Computed values

Formula, Symmetry, Case, Functional, Remark, top zone-centre optical mode [cm^-1], measured
BaSr₂Ca₃, P4/mmm, -, PET-MAD-S 1.6 (machine-learned potential), without LO-TO splitting, 134, -
HgInCl, F4̄3m, -, vdW-DF2, without LO-TO splitting, 71, -
Mo₃S₂SeTe₃, Cm, at 6 GPa, PET-OMAD-S+D3(BJ) (machine-learned potential), without LO-TO splitting, 424, -
NaMoTl₂F₆, Fm3̄m, "biaxial ε∥ = +2%, (111) plane", GGA-PBEsol, without LO-TO splitting, 517, -
LiYPdSn, F-43m, -, GGA-PBEsol, without LO-TO splitting, 340, -
BaCu2HfS4, I222, -1.2% uniaxial strain along [100], GGA-PBEsol, without LO-TO splitting, 372, -
YScSi, P4/nmm, -, HSE, without LO-TO splitting, 277, -
In₂PAs, P3m1, "+2.4% biaxial strain parallel to (0001), zero out-of-plane strain", SevenNet-0 (machine-learned potential), without LO-TO splitting, 292, -
ThCr2Si2-type SrCo2Si2, I4/mmm, -, HSE12, without LO-TO splitting, 413, -
EuAgSn₃, I4mm, -, GGA-PBEsol, without LO-TO splitting, 188, -
SbSeCl, C2/m, "biaxial ε∥ = +1%, (100) plane", PET-MAD-S 1.6+D3(BJ) (machine-learned potential), without LO-TO splitting, 224, -
SrNiSi, P4/nmm, -, CHGNet 0.3.0 (machine-learned potential), doubtful: it relaxed to a cell whose proportions differ from the given one's by over 8%; without LO-TO splitting, 268, -
Ga₃Al₄P₃As₄, R3m, -, PET-OMAD-S (machine-learned potential), without LO-TO splitting, 433, -
titanium trialuminide, Pmmm, -, PET-OMAD-S (machine-learned potential), without LO-TO splitting, 326, -
YMnF₆, Fm3̄m, -, PET-OMat-S (machine-learned potential), without LO-TO splitting, 572, -
BeInAlSe₄, I4̄, -, GGA-PBEsol, without LO-TO splitting, 507, -
SnSi₃CGe₃, R3m, -, GFN1-xTB (tight binding), without LO-TO splitting, 762, -
strontium metaphosphate, P3̄1m, -, PET-MAD-S 1.6 (machine-learned potential), without LO-TO splitting, 928, -
strontium dioxide, C2/c, "biaxial ε∥ = -1.5%, (001) plane", GGA-PBEsol, without LO-TO splitting, 901, "unstrained SrO2 (I4/mmm): highest zone-centre phonon 865 cm⁻¹ (powder, Raman)"
Rb₂LiTlI₄, P2/m, -, SevenNet-0+D3(BJ) (machine-learned potential), without LO-TO splitting, 154, -
ZrVSb, I4/mmm, -, HSE, without LO-TO splitting, 295, -
Ba₃Au₂Zn₂As₄, P3̄m1, -, BLYP, without LO-TO splitting, 176, -
RbReCl6, R-3, on the lattice of CsReCl6, GGA-PBEsol, without LO-TO splitting, 371, -
In₃GaP₂As₂, P3m1, -, r²SCAN, without LO-TO splitting, 335, -